Calculated properties

formula & space group & case & theory & remark & result & observed \\
\hline
MgTi$_2$O$_2$(AsO$_4$)$_2$ & P2$_1$/c & - & r2SCAN with independent particles and HSE06's gap, where absorption reaches 1 per μm & by direct transitions alone, 0.12 eV above the indirect gap & absorption onset (α = 1 μm⁻¹) 5.29 eV & - \\
cubic trisodium antimonide & - & - & r2SCAN & - & formation energy per atom -0.6 eV atom⁻¹ & Na3Sb (P63/mmc): formation enthalpy -197.5 kJ/mol, or -0.5117 eV/atom (298 K) \\
Li$_5$Pb & P$\bar{3}$m1 & - & r2SCAN & - & formation energy per atom -0.3 eV atom⁻¹ & - \\
TiNbCCl$_2$ & P3m1 & - & r2SCAN & - & formation energy per atom -1.4 eV atom⁻¹ & - \\
Th$_2$N$_2$Se & P$\bar{3}$m1 & - & r2SCAN & - & shear modulus G 63 GPa; modulus of elasticity 162 GPa & - \\
lithium metaborate & Pnma & - & r2SCAN & - & theoretical energy gap 5.8 eV & LiBO2 (P21/c): optical gap 7.56 eV (vacuum-UV transmission cutoff) \\
PtGeSe & Pca2$_1$ & temperature: 300 & Boltzmann equation in PET-MAD (on a structure that the potential relaxed and DFT didn't) & - & MLIP-BTE mean free path Λ$_{50}$ at 50% thermal conductivity accumulation at 300 K 110.8 nm & - \\
Na$_2$MgSnS$_4$ & P2/m & - & r2SCAN & - & formation energy per atom -1.2 eV atom⁻¹ & - \\